DFT results

crystal; space group; system; theory; average volume per atom [Å³/atom]; measured
otavite (CdCO3); R-3c; -0.75% biaxial strain in the (10-10) plane; GGA-PBE; 12.0; unstrained CdCO3 (R-3c): volume 11.39 Å³/atom (diffraction)
LiNbO3; C2/m; -; SevenNet-l3i5 (machine-learned potential); 13.0; LiNbO3 (R3c): volume 10.61 Å³/atom (293 K, diffraction)